DFT results

Mg4SSe3 [Cm]
functional: HSE06
computed band gap: 3.69 eV

AsInO3 [Pna21]
functional: PBEsol0
computed band gap: 4.17 eV

MnP-type WP [Pnma], +1% uniaxial strain along [100]
functional: HSEsol
computed band gap: 0.00 eV
lab value: unstrained WP (B31, Pnma): band gap = 0 eV (a metal, no gap)

Sn3TeSe5 [R3], +1.5% biaxial strain in the (0001) plane
functional: optPBE-vdW
remark: doubtful: the gap is so narrow that the bands may be crossed or inverted
computed band gap: 0.11 eV

BaSrAlGe [Amm2]
functional: HSE12s
computed band gap: 0.00 eV

Ba4O10Si3 [I4/mmm]
functional: GW (G0W0 from PBEsol)
computed band gap: 3.99 eV

Nb2Ti [Cmmm]
functional: HSE06
computed band gap: 0.00 eV

AgO2Pd [R-3m]
functional: HSE06
computed band gap: 0.00 eV

Au2SeSnTe3Zn [Cm]
functional: SCAN
computed band gap: 0.00 eV

MoTa2W2 [I4mm], uniaxial [100] strain of +3%
functional: r2SCAN+SOC
computed band gap: 0.00 eV

Cu2Ga2ScY [P-3m1], under 3 GPa
functional: PBEsol
computed band gap: 0.00 eV

Ir3VY2 [R-3m]
functional: HSE06
computed band gap: 0.00 eV

MgSe [R3m], uniaxial [1-100] strain of -0.8%
functional: r2SCAN
computed band gap: 3.37 eV
lab value: unstrained MgSe (zinc blende, F-43m): band gap = 4.05 eV (300 K)

K2ClBr [R-3m]
functional: DSH
computed band gap: 7.88 eV

Hg2STe [P3m1]
functional: PBEsol
computed band gap: 0.00 eV

InNi6Sb [P-6m2], with the lattice vectors of Pd6InSb
functional: HSE06
computed band gap: 0.00 eV

AlB3GaN5 [R3m], under 5 GPa
functional: HSE06
computed band gap: 3.57 eV

CuZn2Zr3 [P4/mmm], with the lattice vectors of Ti3CuZn2
functional: HSE06
computed band gap: 0.00 eV

Pt2Pd2Mg [Immm], on the lattice of Pt2Pd2Zn
functional: HSE06
computed band gap: 0.00 eV

AgRuTi4 [P4/mmm]
functional: LDA
computed band gap: 0.00 eV

RuTa3 [Fm-3m], with the lattice vectors of Ta3Nb
functional: HSEsol
computed band gap: 0.00 eV

Ba3O8SrZn4 [Pm]
functional: HSE06
computed band gap: 3.82 eV

SnGe4C [I-4m2], at 1 GPa
functional: HSE06
computed band gap: 0.00 eV

VW3 [Immm]
functional: HSE06
computed band gap: 0.00 eV

GdBr2I [Cmcm]
functional: HSE06
computed band gap: 3.11 eV

cubic GeSe
functional: PBEsol+SOC
remark: doubtful: so small a gap may close between the k-points
computed band gap: 0.09 eV
lab value: GeSe (Pnma): band gap = 1.08 eV (powder, optical reflectance)

Cd3Zn2Te5 [I-4m2]
functional: HSE06
computed band gap: 1.71 eV
lab value: Zn0.40Cd0.60Te (alloy, F-43m): band gap = 1.84 eV (film, 4.5 K, exciton photoluminescence plus binding energy)

CoPW [P-62m]
functional: PBEsol+DMFT
computed band gap: 0.00 eV

CdMg4S4Se [I-4m2], -3% biaxial strain parallel to (110)
functional: HSE06
computed band gap: 3.60 eV

Ag2GeMoN4 [I-4]
functional: r2SCAN
computed band gap: 0.80 eV

CoSiV [F-43m], +0.8% biaxial strain parallel to (001)
functional: AM05
computed band gap: 0.49 eV

Cu2Se4SnZn [Pmn21]
functional: HSE06
computed band gap: 0.72 eV
lab value: Cu2Se4SnZn (kesterite, I-4): band gap = 1.05 eV (direct, at zone centre, diffuse reflectance and transmission)